Q: What does r²SCAN+rVV10 give for a nanosheet of B$_2$O$_3$ (boron oxide) (space group No. 167) (2 layers)?
A: The cleavage energy is 0.34 J m⁻².

Task: estimate the DFT (PBEsol) result for the (10-10) surface of TiNbC2 (space group R-3m) (3.6 Å film).
Answer: surface energy σ 3.13 J m⁻²

Task: estimate the vdW-DF-C09 result for a neutral La-on-Hf antisite in KLaHf2O6 (space group I-42m) (40-atom cell, from the pure elements) (remark: doubtful: it includes the strain energy of another functional's geometry).
Answer: formation energy E$_f$ 5.31 eV

Task: estimate the DFT (PBE) result for the (100) surface of LaAlO$_3$ (lanthanum aluminate) (space group No. 140) (5.4 Å film).
Answer: ionization potential 5.65 eV

Q: What does r2SCAN meta-GGA give for Ge$_2$SSe (space group No. 11)?
A: The effective mass of electrons is 0.26 m0.

Q: What does DFT (PBEsol) give for ScAl$_2$BiO$_6$ (space group No. 146)?
A: The elastic tensor component C$_{33}$ is 243.1 GPa, the elastic tensor component C$_{44}$ is 89.55 GPa, the maximum phonon frequency at Γ (simulation cell) is 716.4 cm^-1, the energy of mixing ΔE$_{mix}$ (reference states: Sc$_3$BiO$_6$ and Al$_3$BiO$_6$, both in space group R3) is -38.27 meV atom⁻¹, the Voigt-Reuss-Hill Poisson ratio ν$_{VRH}$ is 0.260 and the isotropic aggregate V$_P$ is 6.778 km s⁻¹.

Task: estimate the DFT (PBEsol) result for Ga3P2As (space group I-4m2).
Answer: volume 20.9 Å^3/atom

Task: estimate the DFT (PBE) result for InAlPSb(11$\bar{2}$0) (space group No. 160) (4.2 Å film) (remark: doubtful: it includes the strain energy of another functional's geometry).
Answer: surface energy σ 0.28 J m⁻²

Task: estimate the LAK result for a neutral Sn-site vacancy in SnSiGe$_2$ (space group No. 160) (28-atom cell).
Answer: density of states within about 0.4 eV of the Fermi energy 0.220 states/eV per atom

Q: What does DFT (PBE) give for B2 ScCu (space group Pm-3m)?
A: The unit-cell edge length a is 3.262 angstrom.
Experimentally, ScCu (Pm-3m) has a = 3.256 Å (diffraction).

Task: estimate the DFT-LDA result for NiCu$_3$(010) (space group No. 12) (7.5 Å film).
Answer: work function 4.79 eV

Task: estimate the DFT-LDA result for a neutral Ge-site vacancy (site 2 of 5) in Ge$_5$Si$_3$ (space group No. 8) (32-atom cell, Si-rich) (remark: doubtful: it includes the strain energy of another functional's geometry).
Answer: formation energy E$_f$ 2.62 eV

Q: What does HSE06@PBE give for a nanosheet of orthorhombic germanium selenide (3 layers)?
A: The calculated E$_{gap}$ is 1.40 eV.
In experiments on GeSe (Pnma), the band gap is 1.26 eV (nanostructure, 4 layers, diffuse reflectance).

Task: estimate the PBE0@PBE result for Al substituting for In (site 4 of 4) in In4Se3S (space group P3m1) (1 in 16).
Answer: calculated widest band gap in the vicinity of the Fermi level 1.734 eV and calculated HOMO-LUMO gap 1.734 eV

Q: What does PBE0@PBE give for Ge$_2$AsP (space group No. 8)?
A: The calculated E$_{gap}$ is 1.22 eV.

Task: estimate the r²SCAN+D3(BJ) result for Bi replacing Te (2-fold site) in Sb$_2$STe$_2$ (space group No. 12) (25% Bi).
Answer: density of states within about 0.4 eV of the Fermi energy 0.188 states/eV per atom

Task: estimate the rSCAN result for ZrGe$_2$Si$_3$N$_8$ (space group No. 12) (remark: doubtful: it includes the strain energy of another functional's geometry).
Answer: energy of mixing ΔE$_{mix}$ (reference states: Ge$_3$Si$_3$N$_8$ and Zr$_3$Si$_3$N$_8$, both in space group R$\bar{3}$m) 71.28 meV atom⁻¹

Task: estimate the revTPSS result for a sheet of PbSe.
Answer: E$_{vac}$ − E$_{CBM}$ 3.09 eV

Task: estimate the rSCAN result for the (100) surface of HfTiO$_4$ (hafnium titanate) (space group No. 119) (7.8 Å film).
Answer: ionization potential 7.24 eV

Task: estimate the RPBE result for C1b MnPtSb.
Answer: density of states within about 0.4 eV of the Fermi energy 0.291 states/eV per atom, DOS spin polarization near E$_F$ 65.65 % and highest spin magnetic moment among all atomic sites 3.907 Bohr magnetons
In experiments on it, the ordered moment is 4.02 μB (for Mn, XMCD sum rules).

Task: estimate the r2SCAN meta-GGA result for tetragonal zirconia(100) (3.6 Å film).
Answer: E$_{vac}$ − E$_{CBM}$ 2.38 eV
In experiments on ZrO2 (phase not stated), the electron affinity is 2.07 eV.

Q: What does r²SCAN+rVV10 give for the (100) surface of CrTaO$_4$ (chromium tantalate) (space group No. 31) (9.1 Å film)?
A: The highest spin magnetic moment among all atomic sites is 2.343 Bohr magnetons.

Task: estimate the DFT (PBEsol) result for Mg3ZnO4 (space group R-3m).
Answer: unit-cell edge length a 2.993 angstrom, lattice parameter c 29.24 angstrom, crystal density 4.442 g/cm³, mean nearest-neighbour distance 2.107 angstrom and minimum atomic pair distance r$_{min}$ 2.097 angstrom

Task: estimate the DFT-LDA result for the (111) surface of NiSi2 (space group Fm-3m) (6.3 Å film) (remark: doubtful: it includes the strain energy of another functional's geometry).
Answer: surface energy σ 1.31 J m⁻²

Task: estimate the DFT-LDA result for the (110) surface of MnNi2Al (space group Fm-3m) (8.1 Å film).
Answer: density of states within about 0.2 eV of the Fermi energy 0.652 states/eV per atom, DOS spin polarization near E$_F$ -17.30 % and highest spin magnetic moment among all atomic sites 3.689 Bohr magnetons

Q: What does PBE+D3(BJ) give for InGaSbAs(11$\bar{2}$0) (space group No. 160) (8.6 Å film)?
A: The E$_{vac}$ − E$_{CBM}$ is 3.83 eV.

Q: What does MACE-MPA-0 (machine-learned potential) give for Ce$_2$Cu$_3$Zn (space group No. 8)?
A: The G$_{VRH}$ is 20.62 GPa, the polycrystalline Young's modulus (Hill) is 56.07 GPa, the Voigt-Reuss-Hill Poisson ratio ν$_{VRH}$ is 0.360, the isotropic aggregate V$_P$ is 3.507 km s⁻¹, the speed of sound (shear waves, polycrystal) is 1.641 km s⁻¹ and the Debye temperature derived from elastic moduli is 204.8 K.

Q: What does DFT (PBEsol) give for CoFe(100) (space group No. 65) (9.7 Å film)?
A: The work function is 4.20 eV.

Q: What does MACE-MPA-0 (machine-learned potential) give for Sc5Ga3O12 (space group R3)?
A: The G$_{VRH}$ is 75.31 GPa, the polycrystalline Young's modulus (Hill) is 196.5 GPa, the maximum phonon frequency at Γ (simulation cell) is 663.2 cm^-1 and the energy of mixing ΔE$_{mix}$ (reference states: Sc$_2$O$_3$ and Ga$_2$O$_3$, both in space group R$\bar{3}$c) is 24.73 meV atom⁻¹.

Q: What does DFT (PBEsol) give for Cu$_4$In$_3$AlO$_8$ (space group No. 10)?
A: The G$_{VRH}$ is 43.54 GPa, the polycrystalline Young's modulus (Hill) is 118.6 GPa and the Voigt-Reuss-Hill Poisson ratio ν$_{VRH}$ is 0.362.

Q: What does DFT (PBEsol) give for Co$_3$NiGeSi$_3$ (space group No. 38)?
A: The average nearest-neighbor distance around Co (CN = 6) is 2.354 angstrom.

Task: estimate the DFT (PBEsol) result for Al$_6$C$_3$SeS$_2$(10$\bar{1}$0) (space group No. 157) (10.4 Å film).
Answer: ionization potential 4.84 eV